Ba2OsBiO6 [R-3], +1.5% uniaxial strain along [1-100], other dimensions held | DFT (r2SCAN) (remark: not the ground state) | lowest optical phonon at the zone centre (negative if imaginary) 45.99 cm⁻¹
Nb<sub>4</sub>Ti<sub>3</sub>Mo<sub>2</sub> [P-3m1], at the lattice parameters of Nb<sub>4</sub>W<sub>3</sub>Mo<sub>2</sub> | DFT (r2SCAN) | density of states within about 0.2 eV of the Fermi level 1.345 states/eV per atom
TiNi<sub>2</sub>As<sub>2</sub> [P-3m1] | DFT (PBEsol) | resistivity at 300 K 43.0 μΩ cm
CsGaS<sub>2</sub>-mC16 | DFT (r2SCAN) | calculated smallest direct gap 3.769 eV
Ti<sub>2</sub>W<sub>2</sub>C<sub>3</sub> [Imm2] | hybrid DFT (HSE06) | density of states within about 0.2 eV of the Fermi level 0.295 states/eV per atom
CdHgZnSe<sub>3</sub> [Cc] | DFT (r2SCAN) | volume 26.8 Å³/atom
MgCdZn<sub>2</sub>Se<sub>2</sub>S<sub>2</sub> [C2], ε<sub>biax</sub> = -1.5% in the (001) plane | DFT (LDA) | volume 22.4 Å³/atom
Pt<sub>2</sub>CuAl [Pmmm] | GAM (remark: doubtful) | mean Fermi velocity 8.337 10⁵ m/s
Ba<sub>5</sub>In [P4/mmm], ε<sub>biax</sub> = +2.4% in the (100) plane | DFT (PBEsol) (remark: without LO-TO splitting) | highest zone-center phonon 84 cm-1
SnSi<sub>3</sub>Ge<sub>6</sub> [Cm], P = 2 GPa | DFT (PBEsol) | lowest optical phonon at the zone centre (negative if imaginary) 59.24 cm⁻¹
MoNb [Fd-3m], at the lattice parameters of TaNb | hybrid DFT (HSE06) | calculated band gap 0.00 eV
ZnS [R3m], +1.5% biaxial strain in the (0001) plane | PET-OMAD-S (machine-learned potential) | volume 19.6 Å³/atom [experiment: unstrained ZnS (16-layer polytype, P63mc): volume 19.78 Å³/atom (diffraction)]
Sn<sub>3</sub>S<sub>2</sub>Se<sub>4</sub> [P3m1], uniaxially strained by +1% along [0001] | HSE06+D3(BJ) | lowest optical phonon at the zone centre (negative if imaginary) 23.44 cm⁻¹
Ge<sub>2</sub>Bi<sub>2</sub>S<sub>2</sub>Te<sub>3</sub> [R3m] | r2SCAN+rVV10 (remark: without LO-TO splitting) | highest zone-center phonon 241 cm-1
Rb<sub>2</sub>MgGeTe<sub>4</sub> [I-42m], ε<sub>biax</sub> = -0.8% in the (100) plane | DFT (LDA) | calculated band gap 0.77 eV
tetragonal SiS<sub>2</sub> [I-42d] | DFT (r2SCAN) | mean lattice thermal conductivity at 300 K 14.70 W/(m K) | lattice thermal conductivity across the c axis at 300 K 13.16 W/(m K) | lattice thermal conductivity along the c axis at 300 K 17.76 W/(m K) | mean lattice thermal conductivity at 300 K with a single isotope of each element 14.96 W/(m K)
ScSeF [P4/nmm] | DFT (r2SCAN) | volume 15.2 Å³/atom
ZnBr<sub>3</sub> [C2] | HSE12 (remark: without LO-TO splitting) | highest zone-center phonon 223 cm-1
In4NAs3 [P3m1], at 1.5 GPa | DFT (PBEsol) (remark: without LO-TO splitting) | highest zone-center phonon 496 cm-1
SrNbOsGa [F-43m] | LAK | hole mass (harmonic mean over directions) 0.548 m_e
Al3CuNi2 [Imma] | DFT (LDA) (remark: doubtful: it includes the strain energy of another functional's geometry) | formation energy -0.44 eV/atom
Cd<sub>2</sub>OSe [I-42d] | PET-OMat-S (machine-learned potential) (remark: without LO-TO splitting) | highest zone-center phonon 393 cm-1
Pt<sub>2</sub>ZrTiS<sub>4</sub>Se<sub>4</sub> [C2/m] | DFT (LDA) | volume 19.4 Å³/atom
VIr<sub>2</sub>Rh [P4/mmm], ε<sub>biax</sub> = +1% in the (110) plane | DFT (r2SCAN) | calculated band gap 0.00 eV
Al<sub>5</sub>P<sub>2</sub>AsSb<sub>2</sub> [R3m], ε<sub>biax</sub> = -1% in the (0001) plane | DFT (r2SCAN) | volume 24.0 Å³/atom
B2 CdO | DFT (PBEsol) | formation energy -0.68 eV/atom [experiment: CdO (fcc, Fm-3m): formation enthalpy -258.2 kJ/mol, or -1.338 eV/atom (298 K)]
NbC [P-6m2] | DFT (PBEsol) | density of states within about 0.2 eV of the Fermi level 0.809 states/eV per atom | mean Fermi velocity 3.703 10⁵ m/s
Cu2CdGeSeSTe2 [Cm] | rev-vdW-DF2 | volume 25.8 Å³/atom
Zr<sub>2</sub>MgIn [Cmmm] | PET-OMAD-S (machine-learned potential) | lowest optical phonon at the zone centre (negative if imaginary) 69.36 cm⁻¹
Lu<sub>2</sub>Nb<sub>2</sub>S<sub>3</sub>O<sub>5</sub> [P1] | DFT (PBEsol) | mean electronic relative permittivity 7.803 | long-wavelength refractive index (mean over directions) 2.793
Si<sub>5</sub>Sn [P3m1] | optPBE-vdW | volume 22.9 Å³/atom
ZrPdGe [P-62m] | hybrid DFT (HSE06) | density of states within about 0.2 eV of the Fermi level 0.183 states/eV per atom